According to r²SCAN, a (110)-oriented surface of tetragonal Ti5Se4 [#87] (top layer Se, then Ti) has a mean in-plane tensile surface stress of -0.5 N/m.
According to r²SCAN+U, monoclinic CoTi2O2(PO4)2 [#14] has a formation energy from the elements of -2.72 eV atom⁻¹.
According to r²SCAN+U, a random solid solution of NixCu1−xWO4 (x = 0.25) [#13] (remark: The cell didn't keep the structure that is given, since it was strained by 5%, so its values are those of a distorted form) has a formation energy from the elements of -1.78 eV atom⁻¹.
At the r²SCAN+rVV10 with HSE06 band edges level, a vacant selenium site in tetragonal Cu2MoSe4 [#111] shows a spectral width of the emission at T = 300 K (e⁻ capture, initial q = +1) of 0.29 eV.
According to r²SCAN, a (001)-oriented surface of tetragonal BaMg2Pt2 [#139] (top layer Ba, then Pt and, on the other side, top layer Pt, then 2 Mg) has an avg. surface energy γs of 1.05 J/m^2 and a mean tensile surface stress τ (in-plane average) of 0.3 N/m.
At the r²SCAN with HSE06 band edges level, Al on Si's site in beta-Ca2SiO4 [P21/c] (in the growth that favours it most) shows an energy of defect formation with the Fermi level at the gap centre of -0.42 eV.
According to r²SCAN, a (100)-oriented surface of orthorhombic SrCa2Ag [#63] (top layer SrCa2Ag, then SrCa2Ag) has a γ_surf of 0.53 J/m^2.
According to r²SCAN+rVV10 with HSE06 band edges, a nitrogen-for-germanium substitution in tetragonal In2GeSe [#122] (remark: further charges may be stable) has a charge-state transition level (1+/0) referenced to the VBM of 0.48 eV and a charge-state transition level (1+/0) under the CBM of 0.00 eV.
According to r²SCAN, a neutral vacant copper site in θ-copper dialuminide (in the copper-rich limit) has a ΔEf without atomic relaxation of 1.27 eV and a Δμ_tot of 0.0 μB.
At the r²SCAN with HSE06 band edges level, a nitrogen-for-oxygen substitution in pyrochlore lanthanum hafnate [#227] (at (0.12, 0.12, 0.12), Wyckoff 8a) shows an unpaired electron number in the q = +3 state of 0.00, an unpaired electron number in the q = +2 state of 1, an unpaired electron number in the q = +1 state of 0.00, an unpaired electron number in the q = 0 state of 1 and an unpaired electron number in the q = -1 state of 0.00.
At the r²SCAN+rVV10 with HSE06 band edges level, a samarium-for-magnesium substitution in monoclinic Mg3TeSe2 [#9] (at (0.03, 0.24, 0.5), Wyckoff 4a) (remark: further charges may be stable) shows a PL FWHM (300 K, hole capture, initial charge 0) of 0.33 eV.
According to r²SCAN, a (001)-oriented surface of orthorhombic CrRu6Al5 [#65] (top layer 3 Ru, then CrAl2 and, on the other side, top layer 3 Al, then 3 Ru) has an avg. surface energy γs of 2.83 J/m^2 and a mean tensile surface stress τ (in-plane average) of 0.7 N/m.
At the HSE level, the complex formed by a nitrogen-for-oxygen substitution and a calcium-for-lanthanum substitution in rhombohedral lanthanum aluminate [#167] shows an association energy (Ca_La (q = 0) + N_O (q = +4) ⇌ (Ca_La-N_O) (q = +4), positive = bound) of 2.17 eV, an association energy (Ca_La (q = -1) + N_O (q = +4) ⇌ (Ca_La-N_O) (q = +3), positive = bound) of 1.85 eV, an association energy (Ca_La (q = -1) + N_O (q = +3) ⇌ (Ca_La-N_O) (q = +2), positive = bound) of 0.94 eV, an association energy (Ca_La (q = -1) + N_O (q = 0) ⇌ (Ca_La-N_O) (q = -1), positive = bound) of 0.03 eV and an association energy (Ca_La (q = -1) + N_O (q = -1) ⇌ (Ca_La-N_O) (q = -2), positive = bound) of -0.21 eV.
According to r²SCAN, a dilute Si impurity in anti-ThCr2Si2-type La2BiO2 (remark: it replaces Bi) has a solution energy E_sol at solute saturation of 0.81 eV and a volume change of -1.9 Å³ per solute atom.
At the r²SCAN level, a (010)-oriented surface of orthorhombic Ca5MoN5 [#57] (top layer N, then N and 2 Ca) shows a mean in-plane tensile surface stress of 0.1 N/m.
According to r²SCAN, monoclinic Bi2(SeO3)2(SeO4) [#15] has an average volume per atom of 15.0 A^3/atom. Experiment gives it a volume of 14.59 Å³/atom (173 K, diffraction).
According to r²SCAN, a (111)-oriented surface of B2 LaCd (top layer half a plane of Cd, then La) has a shift of the outer Cd atoms toward the vacuum, relative to the slab midplane of -0.37 Å.
According to r²SCAN, monoclinic CrP4 (chromium tetraphosphide) [#15] has a magnetization M of 0.00 μB/atom.
According to HSE, Ge on Si's site next to interstitial N in diamond cubic Si [Fd-3m] (remark: shallow levels aren't counted) has a highest stable q of 1 e and a most negative thermodynamically stable charge state of -1 e.
At the HSE level, a random solid solution of InxAl1−xAs (x = 0.756) [#216] shows a bandgap calculated with spin–orbit coupling (SOC) of 0.87 eV and a calculated bowing parameter b of the energy gap of 0.37 eV.
According to r²SCAN with HSE06 band edges, an iron-for-dysprosium substitution in tetragonal DyBi2O4I [#123] (remark: 4f levels left out) has a charge-state transition level (0/1-) referenced to the VBM of 1.60 eV and a charge-state transition level (0/1-) under the CBM of 0.57 eV.
According to r²SCAN with HSE06 band edges, Li on Mg's site in BaAg2MgV2O8 [P-3] (in equilibrium with the phases into which the crystal would decompose) (remark: further charges may be stable) has an energy of defect formation with the Fermi level at the gap centre of 0.18 eV.
According to r²SCAN, a (110)-oriented surface of tetragonal V4MoSb4 [#87] (top layer Sb, then V) has a γ_surf of 0.51 J/m^2.
At the r²SCAN level, the (100) surface of Zr8Si [I4/mmm] (ending in Zr over 2 Zr) shows a mean in-plane tensile surface stress of 2.6 N/m.